Calculated properties

GaP, biaxially strained by -0.8% in the (001) plane by PBEsol -> mass per unit volume 4.203 g/cm^3, mean nearest-neighbour (NN) spacing 2.347 Å, shortest Ga–neighbor distance in the first coordination shell 2.347 Å, distance from Ga to its farthest first-shell neighbor 2.347 Å, ε$_{⊥}$ (normal to the (001) plane) 0.713 % [lab value: unstrained GaP (F-43m): density 4.13 g/cm³ (theoretical density)]
NaTl-type InNa, biaxially strained by +1.2% in the (001) plane by PBEsol -> mass per unit volume 4.645 g/cm^3, mean nearest-neighbour (NN) spacing 3.175 Å, shortest In–neighbor distance in the first coordination shell 3.175 Å, distance from In to its farthest first-shell neighbor 3.175 Å, ε$_{⊥}$ (normal to the (001) plane) -1.555 % [lab value: unstrained InNa (B32, Fd-3m): density 4.7 g/cm³]
IrCu$_{3}$ (Pm$\bar{3}$m, no. 221) by r²SCAN -> mass per unit volume 12.94 g/cm^3, mean nearest-neighbour (NN) spacing 2.590 Å, a 3.663 Å, mean bond length at the Ir site for 12-fold coordination 2.590 Å, mean bond length at the Cu site for 12-fold coordination 2.590 Å
V3HfCN3 (P4mm) by PBEsol -> mass per unit volume 8.451 g/cm^3, mean nearest-neighbour (NN) spacing 2.023 Å, a 2.984 Å, unit cell dimension c 8.503 Å, average nearest-neighbor distance at the 6-coordinate V site 2.106 Å
Ba2GeO4 (I4/mmm) by r²SCAN -> mass per unit volume 6.567 g/cm^3, mean nearest-neighbour (NN) spacing 2.156 Å, a 3.993 Å, unit cell dimension c 13.05 Å, average nearest-neighbor distance at the 6-coordinate Ge site 1.956 Å [lab value: Ba2GeO4 (orthorhombic, Pnma): density 5.71 g/cm³]
CuKTe (P4/nmm, no. 129) by PBEsol -> mass per unit volume 4.854 g/cm^3, mean nearest-neighbour (NN) spacing 2.917 Å, a 4.523 Å, unit cell dimension c 7.702 Å, average nearest-neighbor distance at the 4-coordinate Cu site 2.685 Å
LiNaO (F$\bar{4}$3m, no. 216) by PBEsol -> mass per unit volume 2.212 g/cm^3, mean nearest-neighbour (NN) spacing 2.237 Å, mean bond length at the Li site for 4-fold coordination 2.237 Å, mean bond length at the Na site for 4-fold coordination 2.237 Å
zinc-blende BP (F-43m), +1.5% biaxial strain in the (001) plane by PBEsol -> mass per unit volume 2.937 g/cm^3, mean nearest-neighbour (NN) spacing 1.973 Å, shortest P–neighbor distance in the first coordination shell 1.973 Å, distance from P to its farthest first-shell neighbor 1.973 Å, ε$_{⊥}$ (normal to the (001) plane) -0.702 % [lab value: unstrained BP (sphalerite, F-43m): density 2.9 g/cm³ (low-temperature form)]
Ag$_{2}$SiO$_{3}$ (Cmcm, no. 63) by PBEsol -> mass per unit volume 5.685 g/cm^3, mean nearest-neighbour (NN) spacing 1.805 Å, a 9.149 Å, unit-cell parameter b 6.787 Å, unit cell dimension c 5.491 Å, average nearest-neighbor distance at the 4-coordinate Ag site 2.440 Å [lab value: Ag2SiO3 (orthorhombic, P212121): density 6070 kg/m³]
In$_{2}$AlP$_{2}$As (I$\bar{4}$m2, no. 119) by PBEsol -> mass per unit volume 4.457 g/cm^3, mean nearest-neighbour (NN) spacing 2.484 Å, a 4.105 Å, unit cell dimension c 17.40 Å, average nearest-neighbor distance at the 4-coordinate In site 2.571 Å
MoP (P-6m2) by PBEsol -> mass per unit volume 7.447 g/cm^3, mean nearest-neighbour (NN) spacing 2.439 Å, a 3.208 Å, unit cell dimension c 3.175 Å, average nearest-neighbor distance at the 6-coordinate P site 2.439 Å [lab value: density 7.2 g/cm³ (X-ray), a = 3.222, c = 3.191 Å (hexagonal)]
MoPt2-type Ni$_{2}$V by PBEsol -> mass per unit volume 8.484 g/cm^3, mean nearest-neighbour (NN) spacing 2.488 Å, a 2.492 Å, unit-cell parameter b 3.524 Å, unit cell dimension c 7.504 Å, average nearest-neighbor distance at the 12-coordinate Ni site 2.494 Å [lab value: a = 2.559, b = 3.549, c = 7.641 Å (diffraction, on the paper's own axes)]
Ni$_{2}$SrAs$_{2}$ (I4/mmm, no. 139) by PBEsol -> mass per unit volume 6.852 g/cm^3, mean nearest-neighbour (NN) spacing 2.527 Å, a 4.119 Å, unit cell dimension c 10.14 Å, average nearest-neighbor distance at the 16-coordinate Sr site 3.249 Å [lab value: a = 4.137, c = 10.188 Å (ThCr2Si2-type tetragonal, single crystal, 124 K, single-crystal x-ray diffraction)]
Ta (Im-3m), -1% biaxial strain in the (001) plane by PBEsol -> mass per unit volume 17.14 g/cm^3, mean nearest-neighbour (NN) spacing 2.835 Å, shortest Ta–neighbor distance in the first coordination shell 2.835 Å, distance from Ta to its farthest first-shell neighbor 2.835 Å, ε$_{⊥}$ (normal to the (001) plane) 1.252 % [lab value: unstrained Ta (Im-3m): density 16.69 g/cm³ (given as specific gravity)]
antifluorite K$_{2}$Te by PBEsol -> mass per unit volume 2.602 g/cm^3, mean nearest-neighbour (NN) spacing 3.494 Å, a 8.069 Å, average nearest-neighbor distance at the 4-coordinate K site 3.494 Å [lab value: density 2.51 g/cm³ (fluorite, X-ray), a = 8.15 Å (fluorite, X-ray diffraction)]
SbAlP$_{2}$ (P3m1, no. 156) by PBEsol -> mass per unit volume 3.461 g/cm^3, mean nearest-neighbour (NN) spacing 2.431 Å, a 3.833 Å, unit cell dimension c 7.943 Å, average nearest-neighbor distance at the 4-coordinate Sb site 2.811 Å